Computed values

At the r2SCAN level, Mo3WO12 [Pm, #6] shows an average volume per atom of 14.1 Å³ per atom. At the PBEsol level, SrHfAs2O8 [P-3m1] shows an average electron effective mass of 0.47 m_e. At the PBEsol level, RuRhNiAl3 [P4mm, #99] shows a lowest ω_opt(Γ) (< 0 if imaginary) of 121.9 cm⁻¹, a phonon resistivity ρ_ph perpendicular to c at room temperature of 8.535 μΩ cm, a phonon-limited electrical resistivity ρ_c at room temperature of 8.304 μΩ cm, an EPC constant λ of 0.158 and a 300 K electron mean free path of 24.85 nm. According to HSE06, ZrSi2C3 [Imm2, #44] (-3% axial strain in the [010] direction) has an average volume per atom of 12.0 Å³ per atom. According to r2SCAN, θ-Al2O3 [C2/m, #12] (at 1.5 gigapascals) has an average volume per atom of 9.3 Å³ per atom. In experiments on Al2O3 (C2/m) at ambient pressure, the volume is 9.37 Å³/atom (diffraction). At the GLLB-SC level, CdMg3SeTe3 [P3m1, #156] shows an average electron effective mass of 0.18 m_e. At the PBEsol level, Ti2WIn [P4/mmm] shows an incompressibility of 146 GPa. At the optB88-vdW level, PdNiCuIn [I-4m2, #119] shows a N(E) within ~0.2 eV of E_F of 0.323 states/eV per atom and an average band velocity magnitude at E_F of 7.865 10⁵ m/s. According to PBEsol, La4Pb3GeO4 [I4mm] has an incompressibility of 64 GPa. According to PBEsol, La2Zr2O5Te2 [I4/mmm] has a direction-averaged hole mass m_h (harmonic mean) of 0.429 m_e, a Hill-averaged shear modulus G_H of 43.67 GPa, an E_VRH of 110.6 GPa, a C11 of 189.7 GPa and a C12 of 59.67 GPa. At the DD-RSH-CAM level, MgZn3Te4 [P-43m] (+3% biaxial strain in the (110) plane) shows a calculated E_g^dir of 2.303 eV. In the lab, unstrained MgZn3Te4 (alloy, F-43m) shows a band gap of 2.4 eV (UV-vis-NIR transmittance). According to PET-MAD-S 1.6 (machine-learned potential), Sn3GeSi2 [P-1] has a Hill-averaged shear modulus G_H of 31.56 GPa, an E_VRH of 79.69 GPa, an ω_max(Γ) of the simulation cell of 414.7 cm⁻¹, an E_mix (ref. Ge2Si and Sn2Si, both Imma) of 10.23 meV/atom, a Poisson's ratio (Hill) of 0.262 and a H_V (empirical estimate) of 4.766 GPa. At the r2SCAN level, Ba2Ag5AsSe5S [Cm] shows a formation energy from the elements of -0.75 eV per atom. At the r2SCAN level, CdInPSe [R3m] shows an average volume per atom of 27.2 Å³ per atom. According to PBEsol, MgCd2Te3 [Cmc2_1, #36] (-1.5% axial strain in the [001] direction) has an average volume per atom of 33.7 Å³ per atom. At the optB88-vdW level, chalcopyrite ZnSnSb2 (+1.5% isotropic strain within the (110) plane) shows an average volume per atom of 33.2 Å³ per atom. At the rVV10 level, W2TiMoTe8 [P-6m2, #187] (+0.75% axial strain in the [11-20] direction) (remark: without LO-TO splitting) shows a highest optical phonon frequency at Γ of 267 cm⁻¹. At the SCAN+rVV10 level, FeRhCoSi [F-43m, #216] (+1% axial strain in the [001] direction) shows a calculated bandgap energy of 0.00 eV. According to HSE06, RbCrTeS [Cm, #8] has an average bond length from S to its 3 closest atoms of 2.502 angstrom and an average bond length from Te to its 3 closest atoms of 2.764 angstrom. According to PBEsol, NaAgHgSiSeTe3 [P1] has a formation energy from the elements of -0.25 eV per atom. According to PBEsol, RbAsH2 [Imm2] has a direction-averaged hole mass m_h (harmonic mean) of 0.488 m_e. At the PBEsol level, La2CaNi2 [Cmmm, #65] shows an incompressibility of 42 GPa. At the rVV10 level, YBi3Se4F4 [P3m1, #156] shows a C33 of 17.78 GPa, a C44 of 14.22 GPa, an ω_max(Γ) of the simulation cell of 373.9 cm⁻¹, an E_mix (ref. BiSeF and YSeF, both P3m1) of -18.64 meV/atom, a Poisson's ratio (Hill) of 0.276 and a v_L (polycrystal) of 2.700 km s⁻¹. According to SG4, Zn4GaGe [Pmmm, #47] has a calculated bandgap energy of 0.00 eV. According to HSE06, HfCu4Au [F-43m, #216] has a formation energy from the elements of -0.26 eV per atom. At the PET-OMat-S (machine-learned potential) level, vacancy-ordered layered perovskite Cs3Bi2Br9 (-3% isotropic strain within the (0001) plane) shows an average volume per atom of 40.8 Å³ per atom. Measurements on unstrained Cs3Bi2Br9 (P-3m1) find a volume of 38.79 Å³/atom (diffraction). According to PBEsol, Cr7Ge [Pm-3, #200] (+0.5% isotropic strain within the (001) plane) has a lowest ω_opt(Γ) (< 0 if imaginary) of 159.9 cm⁻¹. At the r2SCAN level, Sc3AlGeO8 [Cm, #8] shows an average volume per atom of 11.3 Å³ per atom. According to LDA+SOC, Sn3S2Se2Te2 [P3m1, #156] (remark: doubtful: it includes the strain energy of another functional's geometry) has a formation energy from the elements of -0.27 eV per atom. At the TASK level, InPbTe [R-3m, #166] (cell parameters taken from InGeTe) shows a calculated bandgap energy of 0.00 eV. At the mBEEF level, Sc2InTe [R3m, #160] shows an average volume per atom of 25.4 Å³ per atom. At the r2SCAN level, ScCoH6 [R-3m, #166] shows a calculated bandgap energy of 0.86 eV.